DFT-PBEsol gives TaAgNiCu intermetallic (I$\bar{4}$m2, tetragonal) a formation energy of 0.2 eV per atom.

DFT-HSE06 predicts that AlN (P42/mnm) has a calculated direct band gap of 5.251 eV. Experiment gives AlN (F-43m) a smallest direct gap of 5.93 eV (film, spectroscopic ellipsometry).

MS-B86bl predicts that Zn$_2$SnGeP$_4$ (I$\bar{4}$, tetragonal) (remark: doubtful: it includes the strain energy of another functional's geometry) has a formation energy of -0.2 eV per atom.

HLE17 gives InAlSTe (Pm, monoclinic) ((001) plane strained biaxially by +1%, remaining dimensions unchanged) a calculated band gap of 1.1 eV.

DFT-r2SCAN gives Cu$_3$AuIn$_8$ intermetallic (Pm$\bar{3}$m, cubic) a mass density of 8.380 g/cm^3, a mean NN distance of 2.744 Å, a unit cell dimension a of 6.373 Å, a mean nearest-neighbour (NN) distance of gold for a coordination number of 8 of 2.833 Å and a mean nearest-neighbour (NN) distance of copper for a coordination number of 8 of 2.736 Å.

SevenNet-l3i5 (machine-learned potential) gives Mg8Cu2AlZn (P422) (-0.5% uniaxial strain along [001]) a lowest ω$_{opt}$(Γ) (< 0 if imaginary) of 90.66 cm-1.

DD-RSH-CAM gives Rb$_2$Na$_2$STe (P4mm, tetragonal) (same cell size and shape as Cs$_2$Na$_2$STe) a calculated band gap of 3.3 eV.

Hartree-Fock gives GeSi5 (P3m1) a calculated band gap of 6.4 eV.

DFT-r2SCAN predicts that cobalt monoboride (P6$_3$/mmc, hexagonal) has a volume of 8 Å3/atom. Experiment gives CoB (Pnma) a volume of 7.86 Å³/atom (diffraction).

DFT-PBEsol gives the lithium strontium copper arsenide LiSr$_2$CuAs$_2$ (P$\bar{6}$m2, hexagonal) a volume of 22 Å3/atom.

DFT-PBEsol predicts that lithium indium disulfide (R3m, rhombohedral) has a C$_{13}$ of 18.69 GPa, a C$_{33}$ of 50.18 GPa, a C$_{44}$ of 10.69 GPa, a Poisson's ratio (Voigt–Reuss–Hill average) of 0.321, a polycrystalline longitudinal sound velocity of 4.043 km/s and a speed of sound (shear waves, polycrystal) of 2.077 km/s.

AM05 gives yttrium selenide fluoride (P4/nmm, tetragonal) a calculated band gap of 1.3 eV.

DFT-r2SCAN gives AgBi$_2$PO$_6$ (P2/m, monoclinic) (remark: doubtful) a m$_h$* (harmonic average over directions) of 1.609 m_e.

DFT-HSE06 gives ordered PtS$_{0.5}$Se$_{0.5}$ (P$\bar{4}$m2, tetragonal) (-3% strain applied along the [110] axis) a volume of 20 Å3/atom.

DFT-PBEsol predicts that In$_4$I$_2$BrCl (Cm, monoclinic) has a compression modulus of 15 GPa.

DFT-PBEsol predicts that the sodium thallium indium fluoride Na$_2$TlInF$_6$ (R3, rhombohedral) has an ε$_s$ of 8.

rSCAN gives the cesium rubidium lithium iodide CsRbLi$_2$I$_4$ (Imm2, orthorhombic) ((100) biaxial strain, ε = +2%) a volume of 43 Å3/atom.

DFT-r2SCAN predicts that the silver indium gallium telluride Ag$_2$InGaTe$_4$ (I$\bar{4}$, tetragonal) (at a pressure of 8 GPa) has a volume of 28 Å3/atom.

DFT-PBEsol gives KGaO2 (P63/mmc) a volume of 12 Å3/atom. Measurements on KGaO2 (Pbca) find a volume of 15.07 Å³/atom (diffraction).

DFT-r2SCAN predicts that VIr$_2$Rh intermetallic (P4/mmm, tetragonal) ((110) plane strained biaxially by +2%, remaining dimensions unchanged) (remark: without LO-TO splitting) has a highest Γ-point phonon frequency of 200 cm-1.

PET-OMAD-S+D3(BJ) (machine-learned potential) gives BAl$_4$As$_4$Sb (I$\bar{4}$m2, tetragonal) ([100]–[001] shear strain: +4.5%) a strain energy per atom of 6.144 meV/atom and a shear stress σ$_s$ of 2.043 GPa.

r2SCAN+SOC gives Nb2AuB2 (Cmmm) a formation energy of -0.6 eV per atom.

DD-r2SCANH gives TlHF2 (R-3m) (+0.5% uniaxial strain along [0001]) a calculated band gap of 6.8 eV.

DFT-r2SCAN gives Cd$_6$S$_5$Se (P3m1, trigonal) a m$_e$* of 0.14 m_e.